According to PET-MAD-S 1.6+D3(BJ) (machine-learned potential), C₁₃H₁₀N₄O₅ (C2) has a cell volume per atom of 10 Å³ per atom. Experimentally, it has a volume of 9.89 Å³/atom (120 K, diffraction).
At the HSE level, Nb₄Ni₃ (P6/mmm) shows a cell volume per atom of 14 Å³ per atom.
According to LDA, FePt₂Zn (P4/mmm) (under biaxial strain of +1.2% in the (001) plane) has a cell volume per atom of 13 Å³ per atom.
According to HSEsol+SOC, CaAg6Pb2 (P4/mmm) has a cell volume per atom of 22 Å³ per atom.
At the r²SCAN level, Ti3InN (Pm-3m) (+1.2% biaxial strain in the (111) plane) shows a cell volume per atom of 15 Å³ per atom.
At the r²SCAN level, Y₂Pd₆In (P3̄m1) shows a cell volume per atom of 19 Å³ per atom.
According to PET-OMat-S (machine-learned potential), β-USi2 (P6/mmm) has a cell volume per atom of 18 Å³ per atom. Experimentally, it has a volume of 20.08 Å³/atom (diffraction).
At the r²SCAN level, TaCoSi (F4̄3m) shows a cell volume per atom of 15 Å³ per atom.
At the HSE level, Ta4Ir5P5 (I-4) shows a cell volume per atom of 18 Å³ per atom.
At the r²SCAN level, Na₂N₂F (C2/m) shows a cell volume per atom of 12 Å³ per atom.
According to HSE, delafossite LaCuO₂ (under biaxial strain of +1.5% in the (112̄0) plane) has a cell volume per atom of 18 Å³ per atom. Experiment gives unstrained LaCuO2 (R-3m) a volume of 18.10 Å³/atom (diffraction).
According to GGA-PBEsol, BaTl₂O₄ (Cmcm) (+1% uniaxial strain parallel to [001]) has a cell volume per atom of 16 Å³ per atom.
At the GAM level, ordered Sn₀.₂Ge₀.₈Se (C2/m) (+1% uniaxial strain parallel to [100]) shows a cell volume per atom of 27 Å³ per atom.
According to r²SCAN, MoCoB₂ (Pnma) has a cell volume per atom of 9 Å³ per atom.
According to LDA, VRhCoPd (Pmmm) has a cell volume per atom of 12 Å³ per atom.
At the HSE level, Pb2Mo2NO5 (P4/mmm) shows a cell volume per atom of 13 Å³ per atom.